DFT results

## NiRuGeSi (P2$_{1}$, monoclinic)
r2SCAN results
ΔH$_{f}$: -0.40 eV atom⁻¹

## VW (Pm-3m)
PET-OMat-S (machine-learned potential) results
volume: 14.7 Å^3/atom

## ordered MnSe$_{0.5}$Te$_{0.5}$ (R3m, rhombohedral), (11-20) slab, t$_{film}$ = 4.2 Å
PET-OMat-S (machine-learned potential) results
remark: not the ground state
surface energy: 0.28 J/m2

## yttrium phosphide (YP) (Fm-3m, cubic), (001) slab, t$_{film}$ = 11.2 Å
PBEsol results
E$_{vac}$ − E$_{F}$: 4.06 eV

## ordered GaP$_{0.5}$As$_{0.5}$ (Pm, monoclinic), neutral Cu$_{i}$, 24-atom cell, chemical potentials of the pure elements
PET-OMAD-S (machine-learned potential) results
E$_{f}$: 1.33 eV

## B2 CsH
PET-OMat-S (machine-learned potential) results
volume: 28.7 Å^3/atom
measured: CsH (Fm-3m): volume = 32.40 Å³/atom (diffraction)

## GeSb2Te4 (R3m), sheet, 1 layer
HSE06 results
remark: doubtful: the step to a band edge, which was taken from another method's bands, may not hold here
calculated min. direct gap: 0.710 eV

## B2 CsCl, (110) slab, t$_{film}$ = 11.5 Å
LDA results
remark: doubtful: it includes the strain energy of another functional's geometry
surface energy: 0.27 J/m2

## anatase HfO2 (I41/amd), (001) surface, 13.2 Å film
SevenNet-0 (machine-learned potential) results
surface energy: 1.26 J/m2

## lanthanum antimonide (La$_{2}$Sb) (I4/mmm, tetragonal), (100) slab, t$_{film}$ = 9.3 Å
PET-OMat-S (machine-learned potential) results
surface energy: 0.65 J/m2

## lithium manganese cobalt arsenide (Li$_{2}$MnCoAs$_{2}$) (P-4m2, tetragonal), (001) slab, t$_{film}$ = 18.7 Å
LDA results
remark: doubtful: it includes the strain energy of another functional's geometry
surface energy: 0.44 J/m2

## Au, thin (111)-oriented layer, thickness ≈ 12 Å, Pd substituted for the outermost Au
PBEsol results
E$_{vac}$ − E$_{F}$: 5.35 eV

## NiBr2 (R-3m), sheet, 3 layers
HSE03 results
magnetic moment per atom: 0.67 μ_B/atom

## wurtzite AlP
PBEsol results
unit-cell parameter a: 3.859 Å
lattice parameter c: 6.336 Å

## Ga2PSb (P3m1), (11-20) surface, 8.1 Å film
PBEsol results
E$_{vac}$ − E$_{VBM}$: 4.97 eV

## 2H-SiC, neutral v$_{C}$, (0001)-oriented, in-plane biaxial strain of +1.5%, supercell size 36 atoms
LDA results
calculated widest DOS gap near the Fermi level E$_{F}$: 1.491 eV
calculated highest occupied to lowest unoccupied eigenvalue gap: 0.000 eV
measured: undoped SiC (2H, P63mc): band gap = 3.3 eV (indirect)